First-principles data

ordered Ca2Cd0.5Zn0.5S2 (space group I4/mmm, #139) / r2SCAN+rVV10 / E_f -1.8 eV atom⁻¹
UCu5 (space group F-43m, #216) / DFT (PBE) / maximum atomic magnetic moment μ_max 1.87 Bohr magnetons / μ0M 0.00 T / modulus of the electron spin polarization P(EF) 0.0 % / magnetic energy difference ΔE = E_other − EFM (lowest-energy other order) -47 meV per magnetic atom [observed: ordered moment 0.9 μB (for U, 4.2 K, neutron powder diffraction)]
RbZnGaAs2 (space group I-4m2, #119) / HSE06 hybrid DFT / theoretical band gap 0.2 eV
K2O3(ClO4) (space group Pmn2_1, #31) / r2SCAN meta-GGA / average volume per atom 16 Å³/atom
ThCo2Ge2 (space group I4/mmm, #139) / r2SCAN meta-GGA / mass density 9.86 g/cc / E_hull (compound itself excluded from the hull) -54 meV atom⁻¹ / cohesive energy 5.20 eV atom⁻¹ / Fermi-level density of states 0.51 per eV per atom
Li3AsSe4 (space group Pmn2_1, #31) / r2SCAN meta-GGA / average volume per atom 24 Å³/atom
CsNbB2O6 (space group Pmn21) / DFT (PBE) / mass density 3.71 g/cc / E_hull (compound itself excluded from the hull) -18 meV atom⁻¹ / cohesive energy 6.42 eV atom⁻¹
Li6Mn3Sn5O16 (space group P1, #1) / r2SCAN+U / magnetic moment 0.0 μB per atom
Na2HgO2 (space group I4/mmm, #139) / DFT (PBE) / incompressibility 42 GPa
Ag2BiTeI3 (space group Pm, #6) / r2SCAN+D4 / theoretical smallest valence-to-conduction band separation at the same k-point 1.56 eV
AgMgF5 (space group P-1, #2) / HSE06 hybrid DFT / theoretical smallest valence-to-conduction band separation at the same k-point 3.26 eV
Sc3Cu4Si2B2 (space group Immm, #71) / r2SCAN meta-GGA / mass density 5.27 g/cc / E_hull (compound itself excluded from the hull) 164 meV atom⁻¹ / cohesive energy 4.95 eV atom⁻¹ / Fermi-level density of states 0.39 per eV per atom